DFT results

GaTeF (space group No. 6), Co_Ga defect, site 1b at 0.14 0.5 0.52, in the growth that favours it most
functional: r2SCAN+rVV10 with HSE06 band edges
E_form (E_F at midgap): 1.08 eV

NbS4 (space group No. 15), H_i defect, in the growth that favours it most
functional: r2SCAN+rVV10 with HSE06 band edges
E_form (E_F at midgap): 0.81 eV

SrGaAlS4 (space group No. 125), Mg_Ga defect
functional: r2SCAN with HSE06 band edges
remark: further charges may be stable
PL FWHM (300 K, electron capture, initial charge 0): 0.49 eV

ZnBe3Te4 (space group No. 215), F_Te defect
functional: r2SCAN with HSE06 band edges
(+/-) thermodynamic transition level above the valence band edge: 1.37 eV
(+/-) thermodynamic transition level below the conduction band edge: 1.35 eV

Cu2O (space group Fd-3m), (111) surface, ending in half a plane of Cu over O, from the bulk band edges
functional: HSE06
ionization potential (IP): 5.18 eV
measured: Cu2O (cuprite, simple cubic, Pn-3m): ionisation energy = 5.62 eV ((111) face, 300 K, photoemission with 6 eV laser light)

tetragonal tungsten silicide, dilute solid solution of indium
functional: r2SCAN
remark: it replaces Si; with a chemical potential of -0.46 eV for the replaced atom
heat of solution ΔH_sol from the pure element: 1.94 eV

cassiterite (stannic oxide), Al_Sn-Sb_Sn pair
functional: PBE0
(+/0) thermodynamic transition level above the valence band edge: 0.83 eV

Mg7Al22O40 (space group No. 8), neutral Va_Mg defect, site 2a at 0.41 0 0.21, Mg-rich
functional: r2SCAN
formation energy of the unrelaxed defect: 9.77 eV
total magnetic moment change ΔM: 0.0 μ_B

Cu2NiSiO5(001) surface (space group No. 12), outermost layer Cu, subsurface 2 O and, on the other side, outermost layer O, subsurface 2 Cu
functional: r2SCAN+U
mean specific surface energy: 0.78 J m⁻²
energy of the lowest unoccupied surface state below the CBM: 0.70 eV
directionally averaged mean tensile surface stress f: 0.5 N/m

Mg2Cu3Si(10-11) surface (space group No. 194), outermost layer Mg, subsurface 2 Cu
functional: r2SCAN
vacuum work function: 4.13 eV

GaTeCl (space group No. 58), Va_Te defect
functional: r2SCAN+rVV10 with HSE06 band edges
remark: further charges may be stable
PL FWHM (300 K, electron capture, initial charge +2): 0.52 eV

strontium gallate (space group No. 4), N_O defect, site 2a at 0.43 0.17 0.26
functional: r2SCAN with HSE06 band edges
emission FWHM at 300 K for hole capture in charge state -1: 0.60 eV

bismuth oxyselenide (space group No. 15), Gd_Bi defect
functional: HSE06
remark: 4f levels left out
(2+/0) thermodynamic transition level above the valence band edge: 0.74 eV
(2+/0) thermodynamic transition level below the conduction band edge: 0.87 eV

MgIn2TiO6(11-20) surface (space group No. 146), outermost layer O, subsurface O and O and, on the other side, outermost layer 2 O, subsurface O
functional: r2SCAN
mean specific surface energy: 1.36 J m⁻²
height of occupied surface states above the valence-band maximum (VBM): 0.46 eV
energy of the lowest unoccupied surface state below the CBM: 0.32 eV
directionally averaged mean tensile surface stress f: 1.7 N/m

BN (space group F-43m), Fe migration by the interstitial mechanism, zinc-blende, charge 0, unpaired electrons: 2
functional: HSE06
migration barrier in all three dimensions: 0.99 eV

cooperite (platinum monosulfide), S_i defect
functional: HSE06
(2+/+) thermodynamic transition level above the valence band edge: 0.43 eV
(2+/+) thermodynamic transition level below the conduction band edge: 1.23 eV
(+/0) thermodynamic transition level above the valence band edge: 0.55 eV
(+/0) thermodynamic transition level below the conduction band edge: 1.10 eV

neodymium iron borate(11-23) surface (space group No. 155), outermost layer O, subsurface 2 O and B, from the bulk band edges
functional: HSE06
remark: 4f levels left out
EA: 3.88 eV

CuInGeSe4 (space group No. 82), Sb_Ge defect
functional: HSE06
(+/0) thermodynamic transition level above the valence band edge: 0.94 eV
(+/0) thermodynamic transition level below the conduction band edge: 0.79 eV
(0/-) thermodynamic transition level above the valence band edge: 0.99 eV
(0/-) thermodynamic transition level below the conduction band edge: 0.75 eV

Mg2InSbN4 (space group No. 31), Li_Mg defect
functional: r2SCAN with HSE06 band edges
remark: further charges may be stable
(0/-) thermodynamic transition level above the valence band edge: 0.87 eV
(0/-) thermodynamic transition level below the conduction band edge: 1.37 eV

InSb1−xNx (x = 0.067) (space group No. 216), random mixed crystal
functional: r2SCAN+rVV10
ΔH_mix: 49.4 meV per atom
interaction parameter Ω: 1.587 eV per shared site
crystal density: 5.79 g cm⁻³
departure of the cell volume from Vegard's law (positive if larger): -0.5 %

MgTiN2(10-14) surface (space group No. 166), outermost layer MgTiN2, subsurface MgTiN2, from the bulk band edges
functional: HSE06
EA: 3.27 eV

GaSb (space group F-43m), B migration by the interstitial mechanism, zinc-blende, charge +1
functional: HSE06
migration barrier in all three dimensions: 0.90 eV

ordered CdGe0.5Si0.5P2 (space group No. 82), Va_P defect
functional: HSE06
remark: further charges may be stable
(3+/+) thermodynamic transition level above the valence band edge: 0.05 eV
(3+/+) thermodynamic transition level below the conduction band edge: 2.03 eV
(+/0) thermodynamic transition level above the valence band edge: 0.86 eV
(+/0) thermodynamic transition level below the conduction band edge: 1.22 eV
(0/-) thermodynamic transition level above the valence band edge: 0.92 eV
(0/-) thermodynamic transition level below the conduction band edge: 1.16 eV

Pt2SnS6 (space group No. 12), F_S defect, site 4i at 0.33 0 0.9, in the growth that favours it most
functional: r2SCAN+rVV10 with HSE06 band edges
E_form at the VBM (q = +1): 0.13 eV
E_form at the VBM (q = 0): 1.09 eV
E_form at the VBM (q = -1): 2.84 eV